First-principles data

crystal	space group	experiment	method	volume per atom [Å³/atom]
trigonal lithium calcium aluminum fluoride LiCaAlF6	No. 149	LiCaAlF6 (P-31c): volume 11.57 Å³/atom (diffraction)	r²SCANh	11.5
monoclinic sodium tungsten oxide Na2WO4	No. 13	Na2WO4 (Fd-3m): volume 13.59 Å³/atom (298 K, diffraction)	DFT-PBE	15.5
cubic LiCoIn2 intermetallic	No. 225	-	DFT-r2SCAN	16.2
hexagonal titanium gallium nitride Ti2GaN	No. 194	-	DFT-r2SCAN	12.9